Computed values

Fe3VO6 (space group Cm) by r2SCAN+U+rVV10 (remark: the magnetic order is undecided) -> maximum local magnetic moment 3.90 μ_B, spontaneous magnetization 0.32 T, magnetic energy difference ΔE = E_other − E_FM (lowest-energy other order) -200 meV per magnetic atom
TlBaLaCuO5 (space group #5) by r2SCAN -> maximum local magnetic moment 0.50 μ_B, spontaneous magnetization 0.00 T, magnetic energy difference ΔE = E_other − E_FM (lowest-energy other order) -74.4 meV per magnetic atom
Gd6C2O5 (space group #166) by r2SCAN (remark: the magnetic order is undecided) -> maximum local magnetic moment 6.94 μ_B, spontaneous magnetization 0.00 T, magnitude of the spin polarization at the Fermi level 0.0 %, magnetic energy difference ΔE = E_other − E_FM (lowest-energy other order) -2 meV per magnetic atom
VMo3O6 (space group R3) by r2SCAN+U+rVV10 -> maximum local magnetic moment 1.70 μ_B, spontaneous magnetization 0.10 T, magnetic energy difference ΔE = E_other − E_FM (lowest-energy other order) -168 meV per magnetic atom
UPtAs (space group P3m1) by r2SCAN -> maximum local magnetic moment 2.45 μ_B, spontaneous magnetization 0.51 T, magnitude of the spin polarization at the Fermi level 60 %, magnetic energy difference ΔE = E_other − E_FM (lowest-energy other order) 5 meV per magnetic atom
MnRuAl (space group #156) by PBE -> maximum local magnetic moment 2.90 μ_B, spontaneous magnetization 0.05 T, magnitude of the spin polarization at the Fermi level 43 %, magnetic energy difference ΔE = E_other − E_FM (lowest-energy other order) -136 meV per magnetic atom
Cs9Ni8O17 (space group Imm2) by r2SCAN+U -> maximum local magnetic moment 0.88 μ_B, spontaneous magnetization 0.00 T, magnetic energy difference ΔE = E_other − E_FM (lowest-energy other order) -6 meV per magnetic atom
KTiCl3 (space group #62) by r2SCAN -> maximum local magnetic moment 1.39 μ_B, spontaneous magnetization 0.00 T, magnetic energy difference ΔE = E_other − E_FM (lowest-energy other order) -150 meV per magnetic atom
Zr2MnFe3 (space group Pmna) by r2SCAN -> maximum local magnetic moment 2.87 μ_B, spontaneous magnetization 0.91 T, magnitude of the spin polarization at the Fermi level 14 %, magnetic energy difference ΔE = E_other − E_FM (lowest-energy other order) 56 meV per magnetic atom
Lu2FeIr3 (space group #194) by r2SCAN -> maximum local magnetic moment 3.06 μ_B, spontaneous magnetization 0.00 T, magnitude of the spin polarization at the Fermi level 0.0 %, magnetic energy difference ΔE = E_other − E_FM (lowest-energy other order) -54 meV per magnetic atom
MoFe6Al (space group P4/mmm) by r2SCAN -> maximum local magnetic moment 2.74 μ_B, spontaneous magnetization 1.63 T, magnitude of the spin polarization at the Fermi level 4 %, magnetic energy difference ΔE = E_other − E_FM (lowest-energy other order) 85 meV per magnetic atom
MnIrSi (space group #189) by r2SCAN -> maximum local magnetic moment 3.78 μ_B, spontaneous magnetization 1.09 T, magnitude of the spin polarization at the Fermi level 38 %, magnetic energy difference ΔE = E_other − E_FM (lowest-energy other order) 74 meV per magnetic atom [experiment: MnIrSi (Pnma): ordered moment 3.8 μB (for Mn, non-collinear cycloidal magnetic structure, neutron scattering)]
Rb5Ni2Pd3F15 (space group P63/mmc) by r2SCAN+U (remark: the magnetic order is undecided) -> maximum local magnetic moment 1.71 μ_B, spontaneous magnetization 0.06 T
europium(III) oxychloride (EuOCl) (space group #166) by r2SCAN (remark: the magnetic order is undecided) -> maximum local magnetic moment 5.97 μ_B, spontaneous magnetization 1.11 T, magnetic energy difference ΔE = E_other − E_FM (lowest-energy other order) 0.1 meV per magnetic atom
Li2Ce2Si3 (space group #63) by PBE -> maximum local magnetic moment 0.57 μ_B, spontaneous magnetization 0.10 T, magnitude of the spin polarization at the Fermi level 67 %, magnetic energy difference ΔE = E_other − E_FM (lowest-energy other order) 6 meV per magnetic atom
Cs6Cu2F9 (space group Cm) by PBE -> maximum local magnetic moment 0.68 μ_B, spontaneous magnetization 0.03 T, magnetic energy difference ΔE = E_other − E_FM (lowest-energy other order) 0.0 meV per magnetic atom
MnSnN2 (space group #33) by r2SCAN+rVV10 -> maximum local magnetic moment 3.85 μ_B, spontaneous magnetization 0.00 T, magnetic energy difference ΔE = E_other − E_FM (lowest-energy other order) -164 meV per magnetic atom
Cs2NaIrO4 (space group #139) by r2SCAN -> maximum local magnetic moment 0.66 μ_B, spontaneous magnetization 0.00 T, magnetic energy difference ΔE = E_other − E_FM (lowest-energy other order) -2 meV per magnetic atom
CeMoIr4Si2 (space group #71) by r2SCAN -> maximum local magnetic moment 0.61 μ_B, spontaneous magnetization 0.00 T, magnitude of the spin polarization at the Fermi level 0.0 %, magnetic energy difference ΔE = E_other − E_FM (lowest-energy other order) -1 meV per magnetic atom
BaCaFeN2 (space group #12) by r2SCAN -> maximum local magnetic moment 2.49 μ_B, spontaneous magnetization 0.00 T, magnetic energy difference ΔE = E_other − E_FM (lowest-energy other order) -389 meV per magnetic atom
Na2CuFe2O6 (space group #5) by r2SCAN+U -> maximum local magnetic moment 3.94 μ_B, spontaneous magnetization 0.00 T, magnetic energy difference ΔE = E_other − E_FM (lowest-energy other order) -27 meV per magnetic atom
Mn2Pd4InSb (space group #123) by r2SCAN -> maximum local magnetic moment 4.24 μ_B, spontaneous magnetization 0.79 T, magnitude of the spin polarization at the Fermi level 12 %, magnetic energy difference ΔE = E_other − E_FM (lowest-energy other order) 16 meV per magnetic atom
orthorhombic CaVO3 (space group Pnma) by r2SCAN (remark: the magnetic order is undecided) -> maximum local magnetic moment 0.81 μ_B, spontaneous magnetization 0.22 T, magnitude of the spin polarization at the Fermi level 100 %, magnetic energy difference ΔE = E_other − E_FM (lowest-energy other order) 4 meV per magnetic atom
iron(III) phosphate (FePO4) (space group #181) by r2SCAN+U -> maximum local magnetic moment 3.85 μ_B, spontaneous magnetization 0.00 T, magnetic energy difference ΔE = E_other − E_FM (lowest-energy other order) -25 meV per magnetic atom [experiment: FePO4 (Pnma): ordered moment 4.15 μB (for Fe, at 2 K, by neutron diffraction, on a powder)]